Calculated properties

crystal; symmetry; case; method; remark; result; observed
Cu2InAlS4; Fmm2; -; HLE16; -; median optical transition energy E_med 6.834 eV; -
barium yttrium silver selenide BaYAgSe3; Cmcm, #63; -; PBEsol; -; volume per atom 25.9 Å^3/atom; volume 26.36 Å³/atom (diffraction)
Ba3TcO6; C2/m; (010) surface, 9.0 Å film; MACE-MPA-0 (machine-learned potential); -; surface formation energy 0.74 J/m²; -
Ga6PAs5; R3, #146; neutral vacant gallium site (site 3 of 4), 24-atom cell, μi = μi(pure element); PBEsol; doubtful; defect formation energy 3.28 eV; -
ZrBaAs2O8; C2/m, #12; -; HSE06; -; "calculated widest gap in the density of states around EF 5.748 eV; calculated energy of the lowest unoccupied state relative to the highest occupied state 5.748 eV"; -
Hf2GeSb; R3m, #160; -; PBEsol; -; DOS within ~0.4 eV of EF 0.512 states/eV per atom; -
titanium nickel silicide Ti2Ni3Si4; Cmce, #64; (110) surface plane, 4.7-Å-thick slab; HSE06; doubtful: it includes the strain energy of another functional's geometry; surface formation energy 2.02 J/m²; -
Zn3Al; I4/mmm; neutral Al vacancy, 32-atom cell, Zn-rich; r²SCAN; -; defect formation energy 0.55 eV; -
Zr-Pd-Ag compound ZrPd2Ag; P4/mmm, #123; (110) surface plane, 4.8-Å-thick slab; PBEsol+DMFT; -; "largest lasting magnetic moment of any d shell in the paramagnetic regime 0.000 μB; max. d-shell μ_inst 0.746 μB; quasi-particle mass in units of the bare band mass 1.008"; -
Pd-In compound PdIn6; P4/mmm, #123; substitutional gallium impurity at the indium site (site 1 of 3), on 1 of 24 sublattice sites; HSE06; -; substitution energy E_sub 0.15 eV; -
Ga3In3P2Sb2As2; C2, #5; -; HSE06; doubtful: it includes the strain energy of another functional's geometry; mixing enthalpy with respect to C222 In3Ga3P2Sb4 and C222 In3Ga3P2As4 7.691 meV/atom; -
Ca3AuIn3Ge2; P-62m; -; optB86b-vdW; -; DOS within ~0.4 eV of EF 0.242 states/eV per atom; -
strontium scandium titanium oxide Sr3ScTi2O9; P-3m1, #164; neutral vacant strontium site (site 1 of 2), calculated in a cell of 30 atoms; HSEsol; -; DOS within ~0.4 eV of EF 0.423 states/eV per atom; -
In7NP6; Cm, #8; -; r²SCAN; -; "a 7.045 angstrom; cell length b 28.74 angstrom; unit-cell parameter c 4.081 angstrom"; -
ThCr2Si2-type Co2SmSi2; -; (101) surface plane, 3.6-Å-thick slab; PBEsol; -; work function φ 4.71 eV; -
NaC (sodium carbide); Immm, #71; (010) surface plane, 16.2-Å-thick slab; HLE17; -; EA 2.05 eV; -
AgAlO2; P63/mmc; Cr substituting for Ag, 1 in 8; r2SCAN+rVV10; -; substitution energy E_sub -0.52 eV; -
YLaCN2O2; P3m1, #156; neutral vacant oxygen site (next to 1 La and 3 Y), 28-atom cell, μi = μi(pure element); r²SCAN; -; defect formation energy 6.87 eV; -
Cr-Cu-Al compound CrCuAl; P4/nmm, #129; (100) surface plane, 8.8-Å-thick slab; HSE06; -; DOS within ~0.2 eV of EF 0.409 states/eV per atom; -
titanium iron nitride Ti3FeN; Cmcm, #63; -; PBEsol; -; E_form -0.99 eV atom⁻¹; -
YPSe; Cm, #8; substitutional carbon impurity at the phosphorus site (site 1 of 2), on 1 of 10 sublattice sites; PBEsol; -; calculated energy of the lowest unoccupied state relative to the highest occupied state 0.000 eV; -
SnClBr; Pnma, #62; neutral hydrogen in an interstitial position, 24-atom cell, μi = μi(pure element); r2SCAN+rVV10; -; defect formation energy 2.52 eV; -
Ta-Pt-Ni compound TaPt2Ni; Pmmn, #59; (100) surface plane, 6.6-Å-thick slab; HSEsol+SOC; -; DOS within ~0.2 eV of EF 0.288 states/eV per atom; -
Ta4Te3S5; Pm; -; PET-OMAD-S (machine-learned potential); doubtful: it includes the strain energy of another functional's geometry; mixing enthalpy with respect to R3m TaS2 and R3m TaTe2 6.519 meV/atom; -
zirconium platinum silicide ZrPtSi; P63mc, #186; -; r²SCAN; -; "a 4.219 angstrom; unit-cell parameter c 6.693 angstrom; mass per unit volume 10.12 g/cm3; avg. NN distance rNN 2.583 angstrom; shortest nearest-neighbor distance 2.515 angstrom"; -
CuInTe2 (copper indium telluride); R3m, #160; neutral copper self-interstitial, 28-atom cell, μi = μi(pure element); LDA; doubtful: it includes the strain energy of another functional's geometry; defect formation energy 0.73 eV; -
Sc5Rh6Ga; Immm; neutral Sc vacancy (site 3 of 3), 24-atom cell; HSE06; -; DOS within ~0.4 eV of EF 0.261 states/eV per atom; -
TaSi2C3; Cmc21, #36; (110) surface plane, 4.9-Å-thick slab; r2SCAN+SOC; -; calculated band-gap energy 0.00 eV; -
magnesium cadmium mercury selenide Mg2CdHgSe4; Cm, #8; -; PBEsol; -; bulk modulus B0 49 GPa; -
Ag2In3Bi; Fmm2; -; HSE06; -; calculated band-gap energy 0.00 eV; -
ordered Mg0.25Zn0.75Pd; P4/mmm, #123; -; WC; -; DOS within ~0.4 eV of EF 0.261 states/eV per atom; -
wurtz-stannite CdAg2GeS4; -; -; LDA; -; volume per atom 21.8 Å^3/atom; -